paraelectric SbSI / AM05 / mean atomic volume: 32.2 A^3/atom; vs experiment: volume 29.73 Å³/atom (diffraction)
SrCd$_2$Sb$_2$ (space group P-3m1, #164) / RPBE / mean atomic volume: 32.8 A^3/atom; vs experiment: volume 30.04 Å³/atom (diffraction)
Pr$_3$Ga$_3$Ge$_2$O$_{10}$S$_3$ (space group P-62c, #190) / vdW-DF-cx / mean atomic volume: 15.4 A^3/atom
Cs2CdGe3S8 (space group P212121) / r2SCAN+D4 / mean atomic volume: 28.7 A^3/atom; vs experiment: volume 28.32 Å³/atom (293 K, diffraction)
C15 ZrFe$_2$ (space group Fd-3m, #227) / r2SCAN meta-GGA / mean atomic volume: 14.9 A^3/atom; vs experiment: volume 14.83 Å³/atom (diffraction)
ThSi (space group Pnma, #62) / OFR2 / mean atomic volume: 23.9 A^3/atom; vs experiment: volume 24.08 Å³/atom (diffraction)
skutterudite CoAs$_3$ / MS2 / mean atomic volume: 16.9 A^3/atom; vs experiment: volume 17.26 Å³/atom (diffraction)
KH$_3$Se$_2$O$_6$ (space group Pbcn, #60) / optB88-vdW / mean atomic volume: 13.0 A^3/atom
rhombohedral BiI$_3$ / HSE06 hybrid DFT / mean atomic volume: 49.7 A^3/atom; vs experiment: volume 42.23 Å³/atom (diffraction)
Cs2ZnGe3S8 (space group P21/c) / r2SCANh (remark: it relaxed far from the starting structure) / mean atomic volume: 28.8 A^3/atom; vs experiment: volume 27.55 Å³/atom (293 K, diffraction)
CsCl-type RuGa / vdW-DF3-opt2 / mean atomic volume: 13.6 A^3/atom; vs experiment: volume 13.64 Å³/atom (diffraction)
V (space group Im-3m) / rVV10 / mean atomic volume: 13.6 A^3/atom; vs experiment: volume 13.73 Å³/atom (diffraction)